DFT results

ordered Sc₀.₅In₀.₂₅Al₀.₂₅N (space group P2/m) by PBE (remark: doubtful: it includes the strain energy of another functional's geometry) → heat of formation -1.06 eV per atom
FeCoNi2 (space group R-3m) by LAK (remark: doubtful: it includes the strain energy of another functional's geometry) → heat of formation 0.07 eV per atom
spinel CdY2S4 (space group Fd-3m) by PBEsol → heat of formation -1.70 eV per atom
TaNS (space group C2/m) by PBEsol → heat of formation -0.83 eV per atom
SnMoTe₄ (space group P3m1) by MACE-MPA-0 (machine-learned potential) (remark: doubtful: it includes the strain energy of another functional's geometry) → heat of formation -0.03 eV per atom
ordered BaZr₀.₅Ti₀.₅O₃ (space group Fm3̄m) by MACE-MPA-0+D3(BJ) (machine-learned potential) → heat of formation -3.39 eV per atom
Cd4S2TeSe (space group P4mm) by rVV10 → heat of formation -0.47 eV per atom
Cd₂MgPb (space group P6₃/mmc) by PBEsol → heat of formation 0.14 eV per atom
Sr3Ti2ZrO9 (space group P4/mmm) by PBE → heat of formation -3.16 eV per atom
BaWF₆ (space group Fm3̄m) by PBEsol (remark: doubtful: it includes the strain energy of another functional's geometry) → heat of formation -2.86 eV per atom
K6Cl5Br (space group Cmmm) by PBEsol → heat of formation -1.92 eV per atom
LuGaSn (space group Imma) by revPBE → heat of formation -0.28 eV per atom
Fe₂Ni (space group Cmcm) by PBEsol (remark: doubtful: it includes the strain energy of another functional's geometry) → heat of formation 0.01 eV per atom
GaB₂N₃ (space group Cmcm) by LDA (remark: doubtful: it includes the strain energy of another functional's geometry) → heat of formation -0.84 eV per atom
SrGaAl2Si (space group P-3m1) by PBE → heat of formation -0.23 eV per atom
ordered Cd₀.₂₅Mg₀.₇₅S₀.₇₅Se₀.₂₅ (space group P3m1) by PBEsol → heat of formation -1.17 eV per atom
ZrVTe₈ (space group P422) by r2SCAN (remark: doubtful: it includes the strain energy of another functional's geometry) → heat of formation -0.41 eV per atom
ordered Sc₀.₈Ga₀.₂N (space group R3̄m) by r2SCAN → heat of formation -1.80 eV per atom
proustite silver orthothioarsenite by PBE (remark: doubtful: it includes the strain energy of another functional's geometry) → heat of formation -0.08 eV per atom; vs experiment: formation enthalpy = -121.4 kJ/mol (powder, 298 K, EMF with solid electrolyte)
Sr2ZrSnO6 (space group I4/m) by PBE (remark: doubtful: it includes the strain energy of another functional's geometry) → heat of formation -2.69 eV per atom
ordered Sc₀.₅In₀.₅N (space group I4₁/amd) by PBE (remark: doubtful: it includes the strain energy of another functional's geometry) → heat of formation -0.74 eV per atom
Co2NiAg2CuAl6 (space group Pmm2) by LDA (remark: doubtful: it includes the strain energy of another functional's geometry) → heat of formation -0.33 eV per atom
zinc silicon nitride (ZnSiN₂) (space group P6̄m2) by r2SCAN+D3(BJ) (remark: doubtful) → heat of formation 0.28 eV per atom
Hf₂Si₆C₇Ge (space group P3m1) by PBEsol → heat of formation -0.07 eV per atom